Ga₂BiCl (space group P-6m2)
functional: optB88-vdW
volume: 30.4 Å³ per atom

ZrPtS₄ (space group C2/m)
functional: PBE+D3(BJ)
volume: 20.3 Å³ per atom

K₃Ru₂OBr₁₀ (space group I4/mmm)
functional: DFT-PBEsol
volume: 29.0 Å³ per atom

rocksalt hafnium(IV) carbide (space group Fm-3m)
functional: DFT-r2SCAN
volume: 12.4 Å³ per atom

CuSbS₂O₈ (space group Pm), (001) plane strained biaxially by -0.8%
functional: PET-MAD-S 1.6 (machine-learned potential)
volume: 12.8 Å³ per atom

TiW (space group Cmmm)
functional: EAM (force field)
volume: 16.8 Å³ per atom

Sc₄YBN₆ (space group P3m1)
functional: DFT-r2SCAN
volume: 13.8 Å³ per atom

K2OsCl4Br2 (space group Imm2), at 2 GPa
functional: MACE-MPA-0 (machine-learned potential)
volume: 26.6 Å³ per atom

Hf₅CN₄ (space group R-3m), (0001) plane strained biaxially by +3%
functional: PET-OMAD-S (machine-learned potential)
volume: 11.9 Å³ per atom

zinc-blende GaAs (space group F-43m)
functional: DFT-PBEsol
volume: 22.7 Å³ per atom
expt.: volume = 22.59 Å³/atom (diffraction)

Sc5In2N7 (space group I4/mmm)
functional: DFT-PBE
volume: 12.0 Å³ per atom

ScBa2Cu3O7 (space group Pmmm)
functional: MACE-MPA-0 (machine-learned potential)
volume: 13.4 Å³ per atom

Au2Pb (space group Fd-3m)
functional: PET-OMAD-S (machine-learned potential)
volume: 20.9 Å³ per atom
expt.: volume = 20.75 Å³/atom (diffraction)

ordered Hf₀.₅Zr₀.₂₅Ti₀.₂₅O₂ (space group I-4), (100) plane strained biaxially by +1.2%
functional: CHGNet 0.3.0+D3(BJ) (machine-learned potential)
volume: 11.1 Å³ per atom

CuSe (cupric selenide) (space group P4/nmm), uniaxial strain ∥ [100]: -2.25%
functional: r²SCAN+D3(BJ)
volume: 18.6 Å³ per atom
expt.: unstrained CuSe (P63/mmc): volume = 19.31 Å³/atom (diffraction)

ordered Ge₀.₅SiSn₀.₅C (space group Imm2), (010) plane strained biaxially by +0.75%
functional: PET-OMat-S (machine-learned potential)
volume: 15.5 Å³ per atom

Th2N2BrCl (space group P21/m), -3% biaxial strain in the (001) plane
functional: DFT-PBEsol
volume: 18.9 Å³ per atom

Ga2AlInO6 (space group R3), -2% biaxial strain in the (0001) plane
functional: PET-OMat-S (machine-learned potential)
volume: 10.2 Å³ per atom

AuAgGa₄ (space group Pmn2₁), (010) plane strained biaxially by +1.6%
functional: DFT-PBEsol
volume: 17.9 Å³ per atom

Cu₂Ni₃Sn₂ (space group Cm)
functional: PET-OMAD-S (machine-learned potential)
remark: doubtful: it relaxed to a cell whose proportions differ from the given one's by over 8%
volume: 14.6 Å³ per atom

GaIn3PSb2As (space group Pm)
functional: DFT (LDA)
volume: 28.3 Å³ per atom

Hg6Si2O7 (space group C2/m), -1% biaxial strain in the (010) plane
functional: MACE-MPA-0 (machine-learned potential)
volume: 18.4 Å³ per atom
expt.: unstrained Hg6Si2O7 (C2/m): volume = 16.74 Å³/atom (diffraction)

ordered Mg₀.₂₅Cd₀.₇₅Te (space group P3m1), uniaxial strain ∥ [11-20]: +2%
functional: MACE-MPA-0 (machine-learned potential)
volume: 36.6 Å³ per atom

Ti₃N₂O₃ (space group Cmcm)
functional: PET-OMAD-S (machine-learned potential)
volume: 11.3 Å³ per atom